First-principles data

r2SCAN+rVV10 gives B2 NiGa [Pm-3m] an average volume per atom of 11.8 A^3/atom. Measurements on it find a volume of 12.09 Å³/atom (diffraction). r2SCAN+rVV10 gives Sr₂PdWO₆ [P2₁/c] a maximum local magnetic moment of 1.24 μB, a μ_0M_s of 0.00 T and a magnetic energy difference ΔE = E_other − E_FM (lowest-energy other order) of -80 meV per magnetic atom. r2SCANh gives KNO3 [R3m] an enthalpy of formation of -1.04 eV atom⁻¹. In the lab, KNO3 (Pnma) shows a formation enthalpy of -494.63 kJ/mol (298.15 K). DFT (r2SCAN) predicts that LaBe₃As₃ [P3̄1m] has a density of 4.79 g cm⁻³ and a cohesive energy of 4.08 eV atom⁻¹. DFT (PBE) gives YRuGe [P4/nmm] an enthalpy of formation of -0.70 eV atom⁻¹. hybrid DFT (HSE06) predicts that Sr₃Tm₄O₉ [R3] (remark: 4f levels left out) has a computed electronic band gap of 5.21 eV. r2SCAN+rVV10 predicts that Rb2La2ZnTe5 [P21/m] has a magnetization M of 0.00 μB per atom. DFT (r2SCAN) gives SrMnN₂ [I4̄2d] an average volume per atom of 14.1 A^3/atom. r2SCAN+rVV10 predicts that Pb₂MnNbO₆ [I2₁2₁2₁] has an average volume per atom of 13.5 A^3/atom. DFT (PBE) predicts that Lu7Pd2Te2 [Imm2] has an enthalpy of formation of -0.80 eV atom⁻¹. DFT (r2SCAN) predicts that La₂ZnAs₄ [P4̄m2] has an average volume per atom of 24.0 A^3/atom. DFT (r2SCAN) predicts that Tm₃ScO₆ [R3] has an enthalpy of formation of -3.92 eV atom⁻¹. r2SCAN+rVV10 predicts that Na₂CoO₃ [Cmc2₁] has a maximum local magnetic moment of 2.80 μB, a μ_0M_s of 0.00 T and a magnetic energy difference ΔE = E_other − E_FM (lowest-energy other order) of -309.4 meV per magnetic atom. r2SCAN+D4 gives Si2H6IBr [P21] a magnetization M of 0.00 μB per atom. DFT (r2SCAN) gives CuIrS₃ [Pmma] a G of 47 GPa and a modulus of elasticity in tension of 123 GPa. DFT (r2SCAN) gives GdNb₃Te₆ [Cm] (remark: the magnetic order is undecided) a magnetization M of 0.00 μB per atom.